Calculated properties

## In$_3$P$_2$As [P3m1], +0.75% biaxial strain parallel to (0001)
DFT (LDA) results
unit-cell edge length a: 4.197 Å
unit cell dimension c: 10.16 Å
D$_{calc}$: 5.157 g cm⁻³
mean nearest-neighbour distance: 2.541 Å
shortest As–neighbor distance in the first coordination shell: 2.587 Å
first-shell As bond distance (max.): 2.604 Å

## ordered Hf$_{0.5}$Zr$_{0.5}$O$_2$ [P2$_1$/m], +2.4% biaxial strain parallel to (010)
DFT-PBE results
unit-cell edge length a: 5.373 Å
unit-cell edge length b: 3.542 Å
unit cell dimension c: 7.389 Å
D$_{calc}$: 7.881 g cm⁻³
mean nearest-neighbour distance: 2.064 Å
shortest Hf–neighbor distance in the first coordination shell: 2.056 Å

## Ta$_2$Se$_8$I [I422]
DFT-PBE results
unit-cell edge length a: 9.789 Å
unit cell dimension c: 12.98 Å
D$_{calc}$: 5.984 g cm⁻³
mean nearest-neighbour distance: 2.545 Å
experiment: a = 9.532, c = 12.761 Å

## BaSi$_6$N$_8$ [Imm2]
DFT (r2SCAN) results
unit-cell edge length a: 7.935 Å
unit-cell edge length b: 9.353 Å
unit cell dimension c: 4.840 Å
D$_{calc}$: 3.864 g cm⁻³
mean nearest-neighbour distance: 1.783 Å
shortest Si–neighbor distance in the first coordination shell: 1.667 Å
experiment: a = 7.932, b = 9.344, c = 4.836 Å (powder X-ray diffraction, on the paper's own axes)